Computed values

ordered In$_{0.2}$Al$_{0.8}$P$_{0.8}$As$_{0.2}$ (space group Imm2, No. 44); GFN1-xTB (tight binding) (remark: without LO-TO splitting); top optical phonon 404 cm-1
PdSeTe (space group Pmn2$_{1}$, No. 31); PBEsol+DMFT; largest lasting moment of a d shell in the paramagnet 0.046 μB; largest instantaneous moment of a d shell 0.830 μB; mass enhancement of the quasiparticles 1.055
Cu$_{2}$MgPbSe$_{4}$ (space group I$\bar{4}$, No. 82); PBEsol; volume 24.4 Å³/atom
SnSe$_{2}$ (tin(IV) selenide) (space group Pa$\bar{3}$, No. 205); rVV10; volume 30.5 Å³/atom; vs experiment: SnSe2 (P-3m1): volume 25.73 Å³/atom (diffraction)